Computed values

SCAN predicts that a two-dimensional (2D) nanosheet of Te₂W (+3% uniaxial strain along the shortest lattice vector, other dimensions fixed) has a mean electron mass of 0.26 m_e. PET-OMAD-S (machine-learned potential) gives MgZnO2 (space group Pmn21) (+2% biaxial strain in the (001) plane) a volume of 12.0 Å³/atom. PBE+D3(BJ) predicts that Au2Ga2SeTe3 (space group Pmm2) (at 4.5 GPa) (remark: doubtful) has a density of states within about 0.2 eV of the Fermi level of 0.385 states/eV per atom. PBEsol gives Li2H2OSe (space group Pm) (remark: doubtful: it includes the strain energy of another functional's geometry) an energy of formation of -1.02 eV/atom. BLYP gives monoclinic CoCuOS (space group Cm) a net moment of 0.00 μB/atom. vdW-DF-cx predicts that ScN (space group P63/mmc) (+1.12% shear strain between [0001] and [1-100]) has a mean electron mass of 0.34 m_e. PBE+D3(BJ) gives tetragonal MgO₂Sn (space group P4mm) (at 2 GPa) a theoretical smallest direct gap of 1.774 eV. r2SCAN+D3(BJ) predicts that cubic Hg₂O (space group Pn3̄m) has a theoretical band gap of 0.00 eV. In experiments on LaPb3 (Pm-3m), the volume is 29.52 Å³/atom (diffraction). AM05 predicts that L12 LaPb₃ has a volume of 29.8 Å³/atom. LDA predicts that monoclinic Li₂O₆SbTa (space group C2/m) has a volume of 11.4 Å³/atom. GLLB-SC gives trigonal ordered Cd₀.₅Zn₀.₅Te (space group P3m1) (+0.8% [11̄00] uniaxial strain) a theoretical band gap of 1.40 eV. PBE gives rhombohedral BiCsF₆ (space group R3̄) (sheared by +5.4% between the [11̄00] and [0001] axes) an energy relative to the unstrained cell of 0.643 meV/atom and a shear stress of 0.181 GPa. PBE predicts that tetragonal AsCuMnTi (space group I4₁/amd) has a net moment of 0.00 μB/atom. rVV10 gives TaVSn2S6TeSe (space group P3m1) (+2.4% biaxial strain in the (0001) plane) a lattice constant a of 3.714 Å, a lattice constant c of 23.94 Å, a density of 5.040 g/cm³, a mean distance to the nearest neighbour of 2.590 Å, a shortest distance from S to its first shell of neighbours of 2.386 Å and a longest distance from S to its first shell of neighbours of 2.621 Å. PBEsol predicts that monoclinic CoGe₄Ni₂Pd (space group Pm) has a density of states within about 0.2 eV of the Fermi level of 0.327 states/eV per atom. PBE gives rhombohedral Al₃N₈P₃ (space group R3̄m) a mean electron mass of 0.29 m_e.